First-principles data

When Zn2SSe (P-4m2) is calculated with DFT (PBE), the polycrystalline shear modulus in the Voigt-Reuss-Hill approximation is 29.97 GPa, the VRH-averaged elastic modulus E is 77.72 GPa, the single-crystal elastic constant C11 is 112.3 GPa, the single-crystal elastic constant C12 is 28.98 GPa and the single-crystal elastic constant C13 is 50.96 GPa.

We ran PET-MAD-S 1.6 (machine-learned potential) on lithium lead tungsten oxide (Li$_2$PbWO$_6$) (P4/m, #83) and found that its polycrystalline shear modulus in the Voigt-Reuss-Hill approximation is 58.19 GPa, its VRH-averaged elastic modulus E is 152.6 GPa, its single-crystal elastic constant C11 is 192.9 GPa, its single-crystal elastic constant C12 is 113.2 GPa, its single-crystal elastic constant C13 is 56.56 GPa and its single-crystal elastic constant C33 is 399.6 GPa.

When cadmium mercury zinc sulfide (CdHgZn$_2$S$_4$) (P3m1, #156) is calculated with PET-MAD-S 1.6 (machine-learned potential), the polycrystalline shear modulus in the Voigt-Reuss-Hill approximation is 20.90 GPa, the VRH-averaged elastic modulus E is 56.61 GPa, the single-crystal elastic constant C11 is 89.22 GPa, the single-crystal elastic constant C12 is 49.52 GPa, the single-crystal elastic constant C13 is 46.19 GPa and the single-crystal elastic constant C33 is 124.6 GPa.

We ran optB88-vdW on gold iodide (AuI) (P4$_2$/ncm, #138) and found that its polycrystalline shear modulus in the Voigt-Reuss-Hill approximation is 7.58 GPa, its VRH-averaged elastic modulus E is 19.87 GPa, its single-crystal elastic constant C11 is 29.99 GPa, its single-crystal elastic constant C12 is 10.72 GPa and its single-crystal elastic constant C13 is 12.50 GPa.

In the lab, SeZn (F-43m) shows a shear modulus of 29.1 GPa, a Young's modulus of 70.3 GPa (polycrystal, CVD material) and a C44 of 39.6 GPa (cubic). We ran PBE+D3(BJ) on zinc-blende SeZn and found that its polycrystalline shear modulus in the Voigt-Reuss-Hill approximation is 27.82 GPa, its VRH-averaged elastic modulus E is 73.30 GPa and its single-crystal elastic constant C44 is 38.85 GPa.

Measurements on GeMg2 (Fm-3m) find a shear modulus of 46.8 GPa (Voigt average from measured stiffnesses), a C11 of 117.9 GPa, a C12 of 23 GPa (single crystal, 298 K, adiabatic) and a C44 of 46.5 GPa (sound velocities). When antifluorite GeMg$_2$ (Fm-3m, #225) is calculated with r2SCAN meta-GGA, the polycrystalline shear modulus in the Voigt-Reuss-Hill approximation is 49.58 GPa, the VRH-averaged elastic modulus E is 114.7 GPa, the single-crystal elastic constant C11 is 124.2 GPa, the single-crystal elastic constant C12 is 21.48 GPa and the single-crystal elastic constant C44 is 48.44 GPa.

We ran PET-MAD-S 1.6 (machine-learned potential) on niobium zirconium nitride (Nb$_3$ZrN$_4$) (C2/m, #12) and found that its polycrystalline shear modulus in the Voigt-Reuss-Hill approximation is 103.9 GPa, its VRH-averaged elastic modulus E is 272.8 GPa, its Poisson's ratio (Hill) is 0.313, its longitudinal wave speed c$_L$ in a polycrystal is 6.949 km s⁻¹, its transverse sound velocity v$_t$ of the polycrystalline aggregate is 3.626 km s⁻¹ and its Debye temperature (elastic) is 540.0 K.

We ran SevenNet-0 (machine-learned potential) on cubic Li3Bi (Fm-3m) and found that its polycrystalline shear modulus in the Voigt-Reuss-Hill approximation is 8.09 GPa, its VRH-averaged elastic modulus E is 22.23 GPa, its single-crystal elastic constant C11 is 33.42 GPa, its single-crystal elastic constant C12 is 27.33 GPa, its single-crystal elastic constant C44 is 15.20 GPa and its Poisson's ratio (Hill) is 0.374.

When TaNbHfN3 (Amm2) is calculated with SevenNet-0 (machine-learned potential), the polycrystalline shear modulus in the Voigt-Reuss-Hill approximation is 138.2 GPa, the VRH-averaged elastic modulus E is 358.1 GPa, the Poisson's ratio (Hill) is 0.296, the longitudinal wave speed c$_L$ in a polycrystal is 6.289 km s⁻¹, the transverse sound velocity v$_t$ of the polycrystalline aggregate is 3.386 km s⁻¹ and the Debye temperature (elastic) is 500.7 K.

We ran PET-OMat-S (machine-learned potential) on vanadium molybdenum nickel silicide (V$_2$MoNiSi$_2$) (R3m, #160) and found that its polycrystalline shear modulus in the Voigt-Reuss-Hill approximation is 34.12 GPa, its VRH-averaged elastic modulus E is 95.56 GPa, its single-crystal elastic constant C11 is 212.2 GPa, its single-crystal elastic constant C12 is 158.4 GPa, its single-crystal elastic constant C13 is 102.5 GPa and its single-crystal elastic constant C33 is 288.9 GPa.

When lead tin telluride (Pb$_4$SnTe$_5$) (I4/mmm, #139) is calculated with PET-OMAD-S (machine-learned potential), the polycrystalline shear modulus in the Voigt-Reuss-Hill approximation is 20.52 GPa, the VRH-averaged elastic modulus E is 52.82 GPa, the single-crystal elastic constant C11 is 69.36 GPa, the single-crystal elastic constant C12 is 51.81 GPa, the single-crystal elastic constant C13 is 3.14 GPa and the single-crystal elastic constant C33 is 117.4 GPa.

We ran PET-OMAD-S (machine-learned potential) on TaIr2WO8 (Cmm2) (remark: doubtful: it relaxed to a cell whose proportions differ from the given one's by over 8%) and found that its polycrystalline shear modulus in the Voigt-Reuss-Hill approximation is 93.26 GPa, its VRH-averaged elastic modulus E is 250.3 GPa, its Poisson's ratio (Hill) is 0.342, its longitudinal wave speed c$_L$ in a polycrystal is 5.966 km s⁻¹, its transverse sound velocity v$_t$ of the polycrystalline aggregate is 2.922 km s⁻¹ and its Debye temperature (elastic) is 437.8 K.